Calculated properties

r²SCAN+rVV10 predicts that famatinite-type Cu3SbSe4 has a bulk modulus B of 69 GPa. r²SCAN0 gives clausthalite (PbSe) a bulk modulus B of 54 GPa. Experimentally, it has a bulk modulus of 50 GPa. RPBE gives the copper chromium oxide CuCrO2 [R-3m] a bulk modulus B of 139 GPa. In experiments on CuCrO2 (R-3m), the bulk modulus is 156 GPa (delafossite, powder, 298 K, 3rd-order Birch-Murnaghan fit, high-pressure XRD). DFT-r2SCAN predicts that chalcopyrite P2SnZn has a bulk modulus B of 71 GPa. In the lab, it shows a bulk modulus of 69.4 GPa (chalcopyrite, 298 K). BLYP gives O'3-NaNiO2 [C2/m] a bulk modulus B of 97 GPa. Measurements on NaNiO2 (C2/m) find a bulk modulus of 119.6 GPa (monoclinic Jahn-Teller distorted layered, 290 K, high-pressure neutron powder diffraction). vdW-DF-cx gives BrCuSe3 [Pmna] a bulk modulus B of 25 GPa. PBE+D3 predicts that the titanium nitride TiN has a bulk modulus B of 298 GPa. As measured, it has a bulk modulus of 318 GPa (rock-salt). PBE+D3 gives CSnZr2 MAX phase [P63/mmc] a bulk modulus B of 139 GPa. vdW-DF-cx predicts that Ta2AlC MAX phase [P63/mmc] has a bulk modulus B of 204 GPa. Experimentally, it has a bulk modulus of 251 GPa (MAX phase). optB86b-vdW predicts that L12 Rh3Zr [Pm-3m] has a bulk modulus B of 228 GPa. PBEsol, Reuss's bound at 300 K, on the crystal relaxed again in that gives rock-salt CaO [Fm-3m] a bulk modulus B of 109 GPa. Experimentally, it has a bulk modulus of 112 GPa (piston displacement). revPBE+D3 predicts that Al2Be3O18Si6 beryl has a bulk modulus B of 172 GPa. As measured, it has a bulk modulus of 176 GPa (beryl, single crystal, 298 K, adiabatic). BEEF-vdW gives the chromium oxide Cr2O3 [R-3c] a bulk modulus B of 197 GPa. As measured, Cr2O3 (R-3c) has a bulk modulus of 238 GPa (corundum type, Birch-Murnaghan fit, K' fixed at 4). BLYP gives the calcium nitride Ca2N [R-3m] a bulk modulus B of 33 GPa. In the lab, Ca2N (R-3m) shows a bulk modulus of 45 GPa (synchrotron powder XRD in a diamond-anvil cell at room temperature). OFR2 gives AlCV2 MAX phase [P63/mmc] a bulk modulus B of 185 GPa. In the lab, it shows a bulk modulus of 152 GPa (sound velocities). BEEF-vdW gives the zirconium silicide ZrSi2 [Cmcm] a bulk modulus B of 127 GPa. PET-MAD, Reuss's bound at 300 K, on a structure that the potential relaxed and DFT didn't gives Re2C [P63/mmc] a bulk modulus B of 360 GPa. When it is measured, the bulk modulus is 375 GPa (single crystal, single-crystal XRD under compression). r²SCAN, Reuss's bound, as under hydrostatic pressure gives MnSiO3 [P21/c] a bulk modulus B of 82 GPa. Experimentally, it has a bulk modulus of 102 GPa (clinopyroxene P21/c). BLYP gives α-AlBO4Pb a bulk modulus B of 65 GPa. rev-vdW-DF2 predicts that the rubidium copper chloride Rb2CuCl4 [Cmce] has a bulk modulus B of 18 GPa. vdW-DF3-opt2, Reuss's bound, as under hydrostatic pressure gives orthorhombic Br3CsPb [Pnma] (remark: it relaxed far from the starting structure) a bulk modulus B of 16 GPa. When Br3CsPb (Pnma) is measured, the bulk modulus is 15.5 GPa. LDA, Reuss's bound, as under hydrostatic pressure predicts that the cerium rhodium arsenide CeRhAs [Pnma] has a bulk modulus B of 81 GPa. Experiment gives it a bulk modulus of 70 GPa (250 K, synchrotron powder XRD in a diamond anvil cell to 2.5 GPa). revTPSS predicts that beta-CSi has a bulk modulus B of 222 GPa. When it is measured, the bulk modulus is 225 GPa (β (3C), 298 K, from elastic constants). r²SCANh gives fluorite O2Th a bulk modulus B of 205 GPa. As measured, it has a bulk modulus of 193 GPa (298 K). DFT-r2SCAN predicts that Al2Mg3O12Si3 garnet has a bulk modulus B of 176 GPa. As measured, it has a bulk modulus of 175 GPa (garnet, 298 K, adiabatic). PET-OMAD, Reuss's bound at 300 K, on a structure that the potential relaxed and DFT didn't predicts that wolframite InO4Ta has a bulk modulus B of 172 GPa. Experimentally, it has a bulk modulus of 179 GPa (wolframite). r²SCAN+rVV10 gives NASICON-type O12P3RbTi2 a bulk modulus B of 128 GPa. As measured, it has a bulk modulus of 104 GPa (R-3c, single crystal, high-pressure single-crystal XRD). r²SCAN+D3 gives GdPdBi intermetallic [F-43m] a bulk modulus B of 89 GPa. PBEsol, Reuss's bound at 300 K, on the crystal relaxed again in that predicts that chalcopyrite GeP2Zn has a bulk modulus B of 81 GPa. Experimentally, GeP2Zn (I-42d) has a bulk modulus of 79 GPa (energy-dispersive x-ray diffraction in a diamond anvil cell). DFT (LDA) gives corundum-type Ti2O3 [R-3c] a bulk modulus B of 251 GPa. When it is measured, the bulk modulus is 207.63 GPa (α-Al2O3 type, 296 K, adiabatic, Hill average of single-crystal constants, ultrasonic pulse). SCAN predicts that Be [P63/mmc] has a bulk modulus B of 125 GPa. In experiments on it, the bulk modulus is 114.4 GPa (hcp, 298 K, self-consistent average of single-crystal elastic constants). PET-OMat, Reuss's bound at 300 K, on a structure that the potential relaxed and DFT didn't predicts that CaCu5-type LaNi5 [P6/mmm] has a bulk modulus B of 128 GPa. When it is measured, the bulk modulus is 127 GPa (hexagonal).